Simulation summary

- Ti2TaNbSe8 (#8): r2SCAN meta-GGA electronic density of states near the Fermi level (within about 0.4 eV) 0.390 states/eV per atom
- Y2PtAs2, (11-20) slab, ca. 8 Å thick, in the ordered crystal's own setting, outermost Pt sites occupied by Ni: HSE06 hybrid DFT calculated minimum vertical band gap 0.371 eV
- LaSc3O6 (R3): r2SCAN meta-GGA volumetric mass density 4.801 g/cm^3, mean nearest-neighbour (NN) spacing 2.103 angstrom, lattice parameter a 5.552 angstrom, c-axis length 14.37 angstrom, mean separation ⟨d⟩ between lanthanum and its 6 closest neighbors 2.494 angstrom, mean separation ⟨d⟩ between scandium and its 6 closest neighbors 2.134 angstrom
- ZrSeTe (#8): HSEsol calculated E_g 0.00 eV
- willemite (Zn2SiO4), Ga-for-Zn substitution (site 2 of 2), on 1 of 12 sublattice sites: r2SCAN+rVV10 (remark: doubtful) substitution energy E_sub 1.16 eV
- CdZn4Se4Te (#160): HSE06 hybrid DFT formation enthalpy -0.76 eV per atom
- YIr3(100) slab (#12), film 12.9 angstroms in thickness: r2SCAN meta-GGA electron work function 4.37 eV
- InGeTe3, P-for-Te substitution in a sheet, dopant: P, 4.17%: r2SCAN meta-GGA calculated width of the largest electronic gap close to E_F 1.241 eV, calculated highest occupied to lowest unoccupied eigenvalue gap 0.000 eV
- InAl5As6 (#5), neutral As vacancy (next to 4 Al), 48-atom simulation cell, with respect to the elemental phases: HSE06 hybrid DFT formation energy E_f 4.59 eV
- HfP2O6F2 (#164), 2D sheet, 3-layer slab: HISS+SOC calculated E_g 7.85 eV
- Ti5ReMo2 (Pmm2): PET-OMAD-S (machine-learned potential) arithmetic mean of the Voigt and Reuss shear moduli 41.76 GPa, E_VRH 114.1 GPa, maximum zone-centre vibrational frequency of the computational cell 262.6 cm⁻¹, mixing enthalpy with respect to Pmm2 Ti5Mo3 and Pmm2 Ti5Re3 -0.360 meV per atom, polycrystalline Poisson's ratio ν (Hill average) 0.366, polycrystalline longitudinal elastic wave velocity v_l 4.914 km/s
- chalcopyrite ZnSiSb2(110) slab, film 10.7 angstroms in thickness: HSE06 hybrid DFT ionization potential (IP) 5.03 eV
- Al3BP3As (#25): DFT-LDA calculated width of the largest electronic gap close to E_F 0.707 eV, calculated highest occupied to lowest unoccupied eigenvalue gap 0.707 eV
- double perovskite Sr2LuBiO6(010) slab, film 8.9 angstroms in thickness: r2SCAN meta-GGA ionization potential (IP) 5.76 eV
- Cd5STe3Se (#8): GGA-PBEsol volume 24.5 Å3/atom
- CdSnO3 (#167): GGA-PBEsol (remark: doubtful: two programs disagree under PBEsol) calculated E_g 0.85 eV [experiment: CdSnO3 (Pnma): band gap 3.0 eV (powder)]